{"formula": "LiPbTiH6", "sg": "I-4m2", "xc": "vdW-DF-cx", "remark": "doubtful: the average over energy may be far from the value at the Fermi level itself, and can even change the other way", "density of electronic states g(E) within roughly 0.4 eV on either side of the Fermi level [states/eV per atom]": 0.330, "DOS spin polarization near E_F [%]": 45.55}
{"formula": "monoclinic HfO2", "experiment": "volume 11.53 Å³/atom (diffraction)", "xc": "DFT-PBE", "average volume per atom [Å³/atom]": 11.8}
{"formula": "BaO6SrTi2", "sg": "Cm, No. 8", "case": "under biaxial strain of -3% in the (001) plane", "xc": "DFT-PBE", "average volume per atom [Å³/atom]": 13.0}
{"formula": "GeSi2", "sg": "Cm, No. 8", "case": "+2% [100] uniaxial strain, lateral dimensions fixed", "xc": "HSE06@PBE", "remark": "doubtful: the step to a band edge, which was taken from another method's bands, may not hold here", "calculated minimum direct band gap [eV]": 0.984}
{"formula": "Na2O", "sg": "Pn-3m, No. 224", "xc": "DFT-PBE", "calculated VBM–CBM gap [eV]": 0.63}
{"formula": "HfO8Ti3", "sg": "C2/m, No. 12", "case": "-0.75% axial strain in the [001] direction", "xc": "GFN1-xTB (tight binding)", "average volume per atom [Å³/atom]": 9.7}
{"formula": "N5Nb2Ta2Ti", "sg": "I4/mmm, No. 139", "xc": "PBEsol+SOC", "remark": "doubtful", "density of electronic states g(E) within roughly 0.2 eV on either side of the Fermi level [states/eV per atom]": 0.465}
{"formula": "Ga2MnMo", "sg": "P21/m, No. 11", "xc": "DFT-PBE", "average volume per atom [Å³/atom]": 14.7}
{"formula": "CdP2Si", "sg": "R3m, No. 160", "experiment": "CdP2Si (I-42d): formation enthalpy -108.8 kJ/mol", "xc": "PET-MAD-S 1.6 (machine-learned potential)", "formation energy [eV per atom]": -0.06}
{"formula": "WMoN2", "sg": "Pmm2", "xc": "DFT-PBE", "transverse sound velocity v_t of the polycrystalline aggregate [km/s]": 3.287, "elastic Debye temperature θ_D [K]": 504.5}
{"formula": "MgO2Sn", "sg": "P4mm, No. 99", "xc": "PBE+D3(BJ)", "lattice parameter a [angstrom]": 3.864, "cell parameter along the c axis [angstrom]": 4.605, "ρ_calc [g/cc]": 4.227, "average distance from each atom to its closest neighbor [angstrom]": 2.056}
{"formula": "Ba2O6PbTi", "sg": "Fm-3m, No. 225", "xc": "SevenNet-l3i5+D3(BJ) (machine-learned potential)", "bulk modulus B [GPa]": 142}
{"formula": "MoS2Te2W", "sg": "P3m1, No. 156", "case": "under biaxial strain of -1% in the (0001) plane", "xc": "PET-OMAD-S+D3(BJ) (machine-learned potential)", "strain energy E_s [meV per atom]": 2.680, "average in-plane normal stress (+ tensile, − compressive) [GPa]": -2.325}
{"formula": "12R-CrCs2F6Na", "xc": "DFT-r2SCAN", "magnetic moment per atom [μB per atom]": 0.30}
{"formula": "BLi", "sg": "P63/mmc, No. 194", "case": "applied [0001]–[1-100] shear of +6.75%", "xc": "PET-OMat-S (machine-learned potential)", "strain energy E_s [meV per atom]": 1.096, "shearing stress (τ) [GPa]": 0.445}
{"formula": "rutile O2Sn", "case": "P = 5 GPa", "xc": "DFT-PBE", "wavenumber of the lowest-lying optical phonon at the Brillouin zone centre (negative if imaginary) [1/cm]": 89.82}
{"formula": "Al3In", "sg": "Pm-3m, No. 221", "case": "under biaxial strain of +1.5% in the (111) plane", "xc": "DFT-PBE", "lattice parameter a [angstrom]": 4.268, "ρ_calc [g/cc]": 4.185, "average distance from each atom to its closest neighbor [angstrom]": 2.984, "smallest first-neighbour distance of indium [angstrom]": 2.984, "longest In–X distance (X = first-shell neighbor) [angstrom]": 3.052, "ε_zz (z normal to the (111) plane) [%]": -1.921}
{"formula": "As", "sg": "Pm-3m, No. 221", "experiment": "As (R-3m): bulk modulus 63.1 GPa (298 K)", "xc": "DFT-PBEsol", "bulk modulus B [GPa]": 88}
{"formula": "MoNb2O8V", "sg": "Pm, No. 6", "xc": "DFT-PBEsol", "magnetic moment per atom [μB per atom]": 0.14}
{"formula": "C2GeSi2", "sg": "R3m, No. 160", "xc": "DFT-r2SCAN", "density of electronic states g(E) within roughly 0.2 eV on either side of the Fermi level [states/eV per atom]": 0.208}
{"formula": "CoGePtSi", "sg": "Pmc21, No. 26", "xc": "DFT-PBE", "density of electronic states g(E) within roughly 0.2 eV on either side of the Fermi level [states/eV per atom]": 0.252}
{"formula": "Ni5Cd4Ga", "sg": "P4/m", "xc": "DFT-PBE", "average volume per atom [Å³/atom]": 14.8}
{"formula": "Ruddlesden-Popper O4Sr2Ti", "case": "P = 5 GPa", "xc": "DFT-PBE", "calculated minimum direct band gap [eV]": 2.190}
{"formula": "BiIO", "case": "sheet, +3% uniaxial strain along the shortest lattice vector", "xc": "LAK", "ionization potential [eV]": 6.46}